## LiZn₂GaS₄ (#121)
HSE06 results
volume: 19.9 Å3/atom

## MgCdS2 (R3m), at 3 GPa
PET-MAD-S 1.6+D3(BJ) (machine-learned potential) results
average κ_L at 300 K: 9.059 W m⁻¹ K⁻¹
lattice thermal conductivity perpendicular to the c axis at 300 K: 10.21 W m⁻¹ K⁻¹
c-axis lattice thermal conductivity at 300 K: 6.761 W m⁻¹ K⁻¹
Tr(κ_L)/3 at 300 K with zero isotopic mass variance: 9.291 W m⁻¹ K⁻¹

## Ca₃ZnO₄ (#221)
PBE0@PBE results
calculated energy band gap: 3.41 eV

## WNb (P21/m)
optB86b-vdW results
near-Fermi-level density of states (DOS, window half-width ≈ 0.2 eV): 0.660 states/eV per atom
average Fermi velocity: 6.207 10⁵ m/s

## ThCr2Si2-type SrCo₂Si₂ (#139), biaxial ε_∥ = -0.5%, (001) plane
r2SCAN results
calculated energy band gap: 0.00 eV

## Cs₃RbAu₂Sb₂ (#6)
r2SCAN results
conduction-band effective mass: 0.56 m₀

## AgLaCoAl₂ (#123), in the MgLaCoAl₂ lattice
PBEsol+SOC results
near-Fermi-level density of states (DOS, window half-width ≈ 0.2 eV): 0.686 states/eV per atom
largest local magnetic moment (spin contribution): 0.000 μB

## LiAgIn₂Se₂S₂ (#5)
HLE17 results
remark: doubtful
hole eff. mass (directional harmonic avg.): 0.665 m₀

## CsPbCO₃F (#187), biaxial ε_∥ = +1%, (0001) plane
HSE06 results
calculated energy band gap: 4.79 eV
observed: unstrained CsPbCO3F (P-6m2): band gap = 4.1 eV (experimental value quoted from Tran et al. 2014)

## InB3Sb2As2 (Amm2)
OFR2 results
near-Fermi-level density of states (DOS, window half-width ≈ 0.2 eV): 0.175 states/eV per atom

## RbSnAlF₆ (#1)
GAM results
mean clamped-ion dielectric constant: 2.386
directionally averaged long-wavelength refractive index: 1.545

## InAl₂N₃ (#156)
PBEsol results
lowest zone-centre optic mode frequency (negative when imaginary): 105.2 cm⁻¹
average κ_L at 300 K: 76.58 W m⁻¹ K⁻¹
lattice thermal conductivity perpendicular to the c axis at 300 K: 94.92 W m⁻¹ K⁻¹
c-axis lattice thermal conductivity at 300 K: 39.88 W m⁻¹ K⁻¹
Tr(κ_L)/3 at 300 K with zero isotopic mass variance: 77.01 W m⁻¹ K⁻¹

## L10 NiPd
PBEsol+SOC results
remark: doubtful
calculated energy band gap: 0.00 eV

## CsAgSnCl6 (P312), +4.5% shear strain between [11-20] and [1-100]
PBEsol results
energy difference ΔE with respect to the unstrained lattice: 0.897 meV/atom
shearing stress: 0.191 GPa

## MnCo (#221), biaxial ε_∥ = +3.6%, (110) plane
HSE06 results
remark: doubtful; without LO-TO splitting
highest-frequency Γ mode without LO–TO splitting: 271 cm⁻¹

## I₄Br₃F (#44)
PET-MAD-S 1.6+D3(BJ) (machine-learned potential) results
incompressibility: 9 GPa

## HfWSe₂Te₂ (#187)
rVV10+SOC results
near-Fermi-level density of states (DOS, window half-width ≈ 0.2 eV): 0.417 states/eV per atom

## TiSi3O8 (Cmmm)
vdW-DF2 results
calculated lowest direct band-gap energy E_dir: 1.663 eV

## MgZn₂O₃ (#157)
LDA results
remark: doubtful: it includes the strain energy of another functional's geometry
enthalpy of formation: -2.15 eV per atom

## wurtzite zinc telluride, +3.6% shear deformation between [112̄0] and [0001]
MS2 results
calculated lowest direct band-gap energy E_dir: 1.580 eV
observed: ZnTe (P63mc): band gap = 2.3 eV (nanostructure, micro-photoluminescence of single nanowires at room temperature)

## InSe₃ (#1)
HSE06+D3(BJ) results
volume: 27.4 Å3/atom

## PbMgSnHgTe₄ (#10)
PET-OMat-S (machine-learned potential) results
enthalpy of formation: -0.35 eV per atom

## Mg2HgZnTe3S (Cm)
r2SCAN results
hole eff. mass (directional harmonic avg.): 0.391 m₀
highest zone-center phonon frequency of the computed cell: 329.3 cm⁻¹
enthalpy of mixing ΔH_mix from the I4̄2m end members Mg₂HgZnS₄ and Mg₂HgZnTe₄: 19.21 meV/atom

## pyrite-type SiO2 (Pa-3), at 6 GPa
AM05 results
calculated energy band gap: 4.73 eV
observed: SiO2 (amorphous, fused silica) at ambient pressure: band gap = 8.9 eV

## Pt₃TeSSe₄ (#8)
BEEF-vdW results
remark: doubtful: it relaxed to a cell whose proportions differ from the given one's by over 8%
enthalpy of formation: -0.34 eV per atom

## FeAu₂Sb (#139)
HSE12s results
remark: not the ground state
magnetization M: 0.92 μB per atom

## Ba4Mg2PtAuSn4 (Imm2)
HSE06 results
volume: 33.3 Å3/atom

## Li2CaOTe (P4/mmm)
r²SCAN+D4 results
enthalpy of formation: -1.93 eV per atom

## CuPbSb (#198)
MACE-MPA-0 (machine-learned potential) results
incompressibility: 52 GPa

## MgTaCu₂ (#123), in the MgTaRu₂ lattice
PBEsol results
lowest zone-centre optic mode frequency (negative when imaginary): 138.7 cm⁻¹

## Sr₂RuGa (#160), biaxial ε_∥ = +0.75%, (0001) plane
WC+SOC results
near-Fermi-level density of states (DOS, window half-width ≈ 0.2 eV): 0.831 states/eV per atom
average Fermi velocity: 3.529 10⁵ m/s

## Ca₂LaCu (#99)
PET-OMat-S (machine-learned potential) results
arithmetic mean of the Voigt and Reuss shear moduli: 13.02 GPa
VRH-averaged elastic modulus E: 33.38 GPa
elastic stiffness coefficient c11: 47.57 GPa
elastic stiffness coefficient c12: 11.93 GPa
elastic stiffness coefficient c13: 18.47 GPa
elastic stiffness coefficient c33: 36.56 GPa